Simulation summary

formula; space group; system; functional; calculated band gap [eV]; experimental value
CuGaAl; P4/nmm; -; optB88-vdW; 0.00; -
trigonal Zn3S2Te; P3m1; -; TASK; 1.63; -
tetragonal CdSnZn2Te4; I-4; -; DFT-HSE06; 0.91; -
orthorhombic Y2Ge3; Immm; -; optB88-vdW; 0.00; -
Ga4Al2AsSb5; Cm; -; HISS; 0.42; -
rhombohedral KNCO; R3m; (11-20) face, d_slab = 8.3 Å; DFT-HSE06; 5.51; -
Ti2Co; -; (001)-oriented film, film thickness ~10 Å, {100}-oriented with respect to the parent cubic axes, Nb in place of the outermost Ti; PBEsol+SOC; 0.00; -
tetragonal Ba2CuN2; I4/mmm; -; DFT-HSE06; 0.00; -
tetragonal Pt; I4/mmm; -; r2SCAN+SOC; 0.00; Pt (Fm-3m): band gap = 0 eV (a metal, no gap)
tetragonal ordered Cd0.5Hg0.5S; I-42d; (110) face, d_slab = 4.1 Å; HISS; 2.88; -
tetragonal HfAgGe2; P4/nmm; -; HISS; 0.00; -
ZrBi; P4/nmm; -; DFT-HSE06; 0.00; -